Simulation summary

Si:B (N_B = 10^19.8 cm⁻³, T_growth = 900 °C)
functional: VASP (PBEsol)
log10 of the holes per cm³: 19.80
supersaturation: 0.0290 eV

CoSr2SbO6 (space group P-1)
functional: r2SCAN meta-GGA
computed band gap: 0.82 eV

negatively charged NV center in diamond at a strain of (+2%, −2%, −2%) and a ¹³C abundance of 1.1%
functional: VASP (PBE) and PyCCE
contact coupling a of ¹³C at C1: 85.8 MHz
nuclear memories per centre: 0.331
Ramsey time T2*: 2.30 µs
Hahn-echo time T2: 0.887 ms

NaNbF6 (space group R-3)
functional: r2SCAN meta-GGA
density: 2.72 g/cm³

BiCd2O6P (space group Pnma)
functional: r2SCAN meta-GGA
magnetic moment: 0.00 μB per atom

alpha-magnesium dichloride (space group R-3m)
functional: DD-RSH-CAM
computed band gap: 9.41 eV
experimental value: band gap = 9.2 eV

Tl3Pd2NiY3 (space group P-62m)
functional: r2SCAN meta-GGA
computed band gap: 0.00 eV

Ba2GeS4 (space group P21/m)
functional: HSE06 hybrid DFT
computed least direct gap: 3.49 eV

vacancy-ordered double perovskite thallium hexachlorozirconate
functional: HSE06 hybrid DFT
computed least direct gap: 4.69 eV

PtIr3La2 (space group R-3m)
functional: r2SCAN meta-GGA
density: 15.12 g/cm³
energy above competing phases: 10 meV/atom
cohesive energy: 6.69 eV/atom
states at Fermi level: 0.63 per eV per atom

ScCsO2 (space group R-3m)
functional: HSE06 hybrid DFT
computed band gap: 3.61 eV

BP, doped with 10^18.2 cm⁻³ Be, grown at 1100 °C with anion share 1
functional: VASP (PBEsol)
remark: in holes, at the solubility limit
log10 of the doping limit per cm³: 18.55

hexagonal La2O3 (space group P-3m1)
functional: r2SCAN meta-GGA
volume: 16.4 Å³ per atom
experimental value: La2O3 (Ia-3): volume = 18.62 Å³/atom (diffraction)

RuAcSb2 (space group P4/nmm)
functional: r2SCAN meta-GGA
volume: 27.1 Å³ per atom

strontium lutetium oxide (SrLu2O4) (space group Pnma)
functional: r2SCAN meta-GGA
magnetic moment: 0.00 μB per atom

Na2LiAlH6 (space group Fm-3m)
functional: r2SCAN meta-GGA
density: 1.48 g/cm³
energy above competing phases: -11 meV/atom
cohesive energy: 2.44 eV/atom
experimental value: density = 1.405 g/cm³

Cr2IBrCl2 (space group Pm)
functional: r2SCAN+rVV10
volume: 26.9 Å³ per atom

monoclinic AlNbO4 (space group C2/m)
functional: r2SCAN meta-GGA
formation energy: -3.09 eV per atom

CdTe, doped with 10^17.2 cm⁻³ P, grown at 700 °C with anion share 0.5
functional: VASP (PBEsol with hybrid band edges)
log10 of the holes per cm³: 17.13
log10 of the compensating charge per cm³: 15.88
supersaturation: -0.121 eV

GaScO2 (space group R3m)
functional: HSE06+D3
computed band gap: 1.62 eV

caesium aluminate (CsAlO2) (space group Fd-3m)
functional: r2SCAN meta-GGA
electronic permittivity by r2SCAN: 3.08

CsBrF (space group I4/mmm)
functional: r2SCAN meta-GGA
computed least direct gap: 2.96 eV

BZO (BaZrO3) (space group R-3)
functional: HSE06 hybrid DFT
computed band gap: 5.88 eV
experimental value: BaZrO3 (cubic perovskite, Pm-3m): band gap = 4.74 eV (UV-visible transmittance)

L10 RhV
functional: r2SCAN meta-GGA
volume: 13.4 Å³ per atom
experimental value: volume = 13.58 Å³/atom (diffraction)

Mo2Hf3C4 (space group R-3m), (10-17) surface plane
functional: RPBE
adsorption energy of H by RPBE: -0.67 eV

CdTe, doped with 10^18.5 cm⁻³ Ag, grown at 700 °C with anion share 0.9
functional: VASP (PBEsol with hybrid band edges)
log10 of the holes per cm³: 17.19
acceptor level: 0.0983 eV
log10 of the solubility per cm³: 20.00
supersaturation: -0.254 eV

Sr5Ni3Al2O14 (space group C2)
functional: r2SCAN meta-GGA
volume: 11.8 Å³ per atom

Rh3LaB2 (space group P6/mmm)
functional: r2SCAN meta-GGA
magnetic moment: 0.00 μB per atom

CuI:Li (35% CuBr, [Li] = 10^17.5 cm⁻³, growth temperature 250 °C, anion share 1)
functional: HSE (33% exact exchange) with PBEsol spin-orbit shift
acceptor level: 0.181 eV

CdBa2B6O12 (space group R-3)
functional: r2SCAN+rVV10
formation energy: -2.74 eV per atom

SiC (polytype 4H, dopant Al, dopant concentration 10^19.3/cm³, growth temp. 1525 °C, anion share 1)
functional: our DFT code (r2SCAN)
log10 of the holes per cm³: 18.54
log10 of the compensating charge per cm³: 12.94
supersaturation: -0.452 eV

ZrIn2Br6 (space group I4/m), (101) surface plane
functional: the study of adsorption in HSE06+D4 (starting from r2SCAN+rVV10's structures)
adsorption energy of H by HSE06+D4: 1.65 eV